{"compound": "monoclinic In2HfBr6", "space_group": "C2/m, monoclinic", "method": "PET-MAD-S 1.6 (machine-learned potential)", "mean atomic volume [Å3/atom]": 32.8}
{"compound": "orthorhombic ZnP2", "space_group": "Pna21, orthorhombic", "method": "r2SCAN+rVV10", "calculated VBM–CBM gap [eV]": 1.60, "experiment": "ZnP2 (P43212): band gap 2.1 eV (single crystal, indirect gap)"}
{"compound": "Ta4ZrNbW2Co4", "space_group": "Amm2", "system": "+1.5% biaxial strain in the (001) plane, other dimensions held", "method": "mBEEF", "electronic density of states near the Fermi level (within about 0.4 eV) [states/eV per atom]": 0.933}
{"compound": "trigonal AlBP2", "space_group": "P3m1, trigonal", "method": "r²SCAN", "mean atomic volume [Å3/atom]": 16.0}